Ba2NbO(PO4)2F [P21], (100) surface by r2SCAN -> IP 6.10 eV
Hf₇OsO₁₆ [#225] by r2SCAN0 -> crystal density 11.19 g/cc
Cr3Si-type Nb₃Si(110) surface by r2SCAN -> surface energy 2.18 J/m^2
ordered MgIn₀.₂₅Al₀.₇₅CrS₄(011) surface [#10] by r2SCAN -> surface energy 1.12 J/m^2
BaZnOS [#63] by a fit to the RPA's screening (on r2SCAN's bands) -> inverse screening length 1.32 Å⁻¹
Sr₂₄Ca₇NiO₃₂ [#160] by PBE0 -> cell volume per atom 16.4 Å³/atom
YRh2Ge2 [I4/mmm] by r2SCAN -> cell volume per atom 17.4 Å³/atom; vs measured: volume = 17.18 Å³/atom (diffraction)
Ba₃Fe₂TiO₈ [#40] by r2SCAN+U -> heat of formation -2.71 eV per atom
Ca₁₆Mg₇MoBi₁₆ [#1] by r2SCAN+rVV10 -> K0 34 GPa
La₇Ag₈IrO₁₆ [#166] by B3LYP -> heat of formation -2.18 eV per atom
LiHfAl6 [P4/mmm] by r2SCAN -> cell volume per atom 16.4 Å³/atom
Sr2Rh3Ge5 [Ibam], (101) surface, slab: large by RPBE -> H adsorption energy (RPBE) -0.224 eV
YHf3N4 [P63/mmc], interstitial C by r2SCAN (remark: with one N atom pushed out of its site) -> binding energy of a single interstitial C atom -3.50 eV, ΔV on adding one C atom 11.5 Å^3
Nb7Ni6 [R-3m], (01-12) surface, no spin by PBEsol -> work function 4.43 eV
TaNbS4 [Pm], (10-2) surface by r2SCAN+D4 (remark: may be polar) -> surface energy 0.64 J/m^2
ordered Ba₀.₂₅Ca₀.₇₅TiO₃ [#107] by r2SCAN+rVV10 -> magnetic moment per atom 0.00 μB per atom
CaYMg₆(104) surface [#38] by r2SCAN -> surface energy 0.80 J/m^2
PbS [#62], Br_S defect by a hydrogen-like model (on r2SCAN+rVV10's band mass) (remark: a hydrogen-like estimate) -> donor ionization energy 0.00 eV, deepest defect transition level, from the nearer of the VBM and CBM 0.00 eV
Mg4ZnSe5 [P3m1] by r2SCAN+rVV10 -> crystal density 3.66 g/cc, energy relative to competing phases 27 meV atom⁻¹, crystal binding energy relative to isolated atoms 3.56 eV per atom
ZnSnSbAs [#9] by r2SCAN with spin-orbit coupling -> r2SCAN+SOC band gap 0.08 eV
VCrB4 [P6/mmm] by r2SCAN -> magnetic moment per atom 0.00 μB per atom
Sr₂B₂O₅ [#14] by r2SCAN -> crystal density 3.74 g/cc, energy relative to competing phases 3 meV atom⁻¹, crystal binding energy relative to isolated atoms 6.38 eV per atom
ThTaN₃ [#62] by HSE06 -> theoretical smallest direct band-gap energy Eg,dir 1.53 eV, bandgap calculated with spin–orbit coupling (SOC) 1.43 eV, crystal density 11.65 g/cc, energy relative to competing phases -166 meV atom⁻¹
Rb₂Ca(CO₃)₂ [#166] by r2SCAN+rVV10 -> cell volume per atom 14.2 Å³/atom